How well do first-principles methods describe SmRu2Si2 (I4/mmm)?

Lattice constant c
- lab: 9.66 Å (diffraction)
- calculated, PBEsol: 9.723 Å

Lattice constant a
- lab: 4.171 Å (diffraction)
- calculated, PBEsol: 4.157 Å